DFT results

compound; symmetry; method; cell volume per atom [Å³ per atom]; measured
brownmillerite Ca2Fe2O5; -; r²SCAN; 12; volume 12.40 Å³/atom (diffraction)
ZnMoO4; P-1; PBE+U; 15; volume 14.27 Å³/atom (diffraction)
A15 Cr3Ir; -; MS2; 13; volume 12.85 Å³/atom (diffraction)
Cu3Mg(OH)6Cl2; P-3m1; DFT-LDA; 10; volume 10.88 Å³/atom (293 K, diffraction)
vacancy-ordered double perovskite Cs2TeBr6; -; r²SCAN+rVV10; 36; volume 35.85 Å³/atom (diffraction)
sillenite-type Bi12GeO20; -; PBE+D3; 16; volume 15.82 Å³/atom (diffraction)
IrSe2; Pnma; HSE06+D3; 19; volume 19.35 Å³/atom (diffraction)
KBO2; R-3c; PBE+D3; 14; volume 14.37 Å³/atom (diffraction)
Pt2B; P63/mmc; r²SCANh; 13; -
A15 V3Sn; -; revPBE+D3; 14; volume 15.35 Å³/atom (diffraction)
Al2W3O12; Pbcn; PBE0; 16; -
α-BeH2; -; r²SCAN0; 8; volume 8.09 Å³/atom (diffraction)
Ca3Fe2Si3O12; Ia-3d; revPBE+D3; 11; volume 10.98 Å³/atom (350 K, diffraction)
Ba2Cu3O4Cl2; I4/mmm; rVV10; 20; volume 19.10 Å³/atom (diffraction)
Sr(OH)2; Pnma; rVV10; 12; -
Pb2O3; P2_1/c; HSE; 16; volume 15.28 Å³/atom (diffraction)
CsSmCdSe3; Cmcm; DFT-LDA; 30; volume 31.66 Å³/atom (153 K, diffraction)
LaAu; Pnma; GGA-PBEsol; 26; -
LiF; Fm-3m; PET-MAD (a learned potential that was trained on r²SCAN), at its own relaxed structure and not DFT's; 8; volume 8.17 Å³/atom (diffraction)
Ni2Mo3O8; P6_3mc; revTPSS; 11; -
cubic SrF2; Fm-3m; MS2; 16; volume 16.26 Å³/atom (diffraction)
rock salt EuS; -; r²SCAN+rVV10; 25; volume 26.58 Å³/atom (diffraction)
LaRu4P12; Im-3; r²SCAN+rVV10; 15; -
wurtzite-stannite Cu2CdGeS4; Pmn2_1; PBE0; 20; volume 19.85 Å³/atom (diffraction)